Simulation summary

Task: estimate the PBE result for tetragonal PbSnHf<sub>2</sub>O<sub>6</sub> (space group P4/mmm) (external pressure of 6 GPa).
Answer: theoretical E<sub>g</sub>^dir 2.044 eV

Q: What does r2SCAN give for orthorhombic ordered Mg<sub>0.75</sub>Hg<sub>0.25</sub>Se<sub>0.5</sub>Te<sub>0.5</sub> (space group Pmmm) (remark: doubtful)?
A: The D(E) averaged from about 0.2 eV below to about 0.2 eV above E<sub>F</sub> is 0.118 states/eV per atom.

Task: estimate the PBEsol result for cubic LiRuSc<sub>2</sub> (space group Fm-3m) (remark: without LO-TO splitting).
Answer: highest optical phonon frequency at Γ 394 cm^-1

Q: What does r2SCAN give for ScInN2 (space group R-3m) (+4.5% uniaxial strain along [1-100], other dimensions held)?
A: The theoretical E<sub>g</sub>^dir is 2.297 eV.

Q: What does PBEsol give for trigonal SnGeSi (space group P-3m1) (under uniaxial strain of -1.5% in the [11-20] direction)?
A: The cell length a is 4.151 Å, the unit-cell parameter c is 10.25 Å, the theoretical density is 4.813 g/cc, the average nearest-neighbor distance is 2.462 Å, the shortest Sn–neighbor distance in the first coordination shell is 2.578 Å and the first-shell Sn bond distance (max.) is 2.804 Å.

Q: What does rSCAN give for B2 NiAl (space group Pm-3m) (at 8 GPa)?
A: The D(E) averaged from about 0.2 eV below to about 0.2 eV above E<sub>F</sub> is 0.380 states/eV per atom and the average v<sub>F</sub> is 7.822 10⁵ m/s.

Task: estimate the revPBE result for monoclinic TiPdNi<sub>2</sub>Si<sub>4</sub> (space group Pm).
Answer: ΔE<sub>f</sub> -0.37 eV per atom

Q: What does PBEsol give for tetragonal Ga<sub>4</sub>AsPN<sub>2</sub> (space group P-42m)?
A: The C44 is 76.48 GPa, the VRH Poisson's ratio is 0.275, the H<sub>V</sub> (empirical estimate) is 8.877 GPa, the v<sub>L</sub> (polycrystal) is 5.929 km s⁻¹, the polycrystalline shear wave velocity is 3.301 km s⁻¹ and the Debye temperature Θ<sub>D</sub> from the average sound velocity is 435.4 K.

Q: What does PBEsol give for trigonal Ga<sub>2</sub>InPSb<sub>2</sub> (space group P3m1) (cell parameters taken from Ga<sub>2</sub>InAsSb<sub>2</sub>)?
A: The average nearest-neighbor distance is 2.608 Å and the mean distance d<sub>avg</sub> of the 4 nearest atoms from the P site is 2.567 Å.

Q: What does PBE give for cubic perovskite CsHgF3 (space group Pm-3m) (+2% biaxial strain in the (001) plane, other dimensions held)?
A: The energy relative to the unstrained structure is 5.247 meV per atom and the avg. in-plane stress (+ = tension) is 1.982 GPa.

Task: estimate the LDA result for fcc Au.
Answer: V/N 16.5 A^3/atom
Experimentally, it has a volume of 16.88 Å³/atom (293 K, diffraction).

Q: What does PBEsol give for pyrochlore Y<sub>2</sub>Mn<sub>2</sub>O<sub>7</sub> (without spin polarization)?
A: The V/N is 10.7 A^3/atom.
When Y2Mn2O7 (Fd-3m) is measured, the volume is 11.06 Å³/atom (298 K, diffraction).

Q: What does PBEsol give for a nanosheet of GeSe (+1% equibiaxial in-plane strain)?
A: The average nearest-neighbor distance is 2.501 Å, the z<sub>max</sub> − z<sub>min</sub> of the atomic positions is 2.630 Å, the shortest Se–neighbor distance in the first coordination shell is 2.501 Å and the first-shell Se bond distance (max.) is 3.047 Å.

Task: estimate the MACE-MPA-0 (machine-learned potential) result for orthorhombic TaWCN (space group Pmm2) (-2% (001) biaxial strain).
Answer: energy relative to the unstrained structure 17.83 meV per atom and avg. in-plane stress (+ = tension) -13.83 GPa

Q: What does LDA give for GeSc2Se2Te2 (space group R-3m)?
A: The V/N is 27.0 A^3/atom.

Task: estimate the PBEsol result for tetragonal VTaO<sub>4</sub> (space group I-4m2).
Answer: V/N 12.1 A^3/atom